DFT results

Within AM05, AuAgCs2Cl4F2 (space group Fmmm, #69) is found to have a calculated band gap of 1.3 eV.
The (100) surface of Sn2Ge3C (space group Imm2, #44) (7.8 Å film) was studied in HISS, where its calculated band gap equals 0.7 eV.
Within hybrid DFT (HSE06), the (001) surface of MnP-type FeAs (space group Pnma, #62) (11.8 Å film) (remark: not the ground state) is found to have a calculated band gap of 0.0 eV. In the lab, bulk FeAs (Pnma) shows a band gap of 0 eV (metallic, no gap).
The (11-20) surface of Al2In2PAs3 (space group P3m1, #156) (8.2 Å film) was studied in hybrid DFT (HSE06), where its calculated band gap equals 2.2 eV.